Calculations on MoPt3P5 (P21/c) with r2SCAN+rVV10 yield an energy of formation of -0.61 eV/atom.
With r2SCAN+rVV10, we obtain for PtAlNbO6 (Pbcn) an energy of formation of -2.30 eV/atom.
With r2SCAN+rVV10, we obtain for MoSe3 (C2) an energy of formation of -0.54 eV/atom.
Calculations on CuSbSe2 (Cmc21) with r²SCAN yield an energy of formation of -0.22 eV/atom. Experimentally, CuSbSe2 (Pnma) has a formation enthalpy of -98.49 kJ/mol (powder, 298 K, EMF).
With r2SCAN+rVV10, we obtain for NaZnBi6 (R3m) an energy of formation of -0.07 eV/atom.
Calculations on ScAl2N3 (P3m1) with r²SCAN yield an energy of formation of -1.77 eV/atom.
Calculations on V (P4_132) (NM calculation) with r²SCAN yield an energy of formation of 0.16 eV/atom.
Calculations on Ni2MoO6 (P-3) with r2SCAN+U yield an energy of formation of -1.38 eV/atom.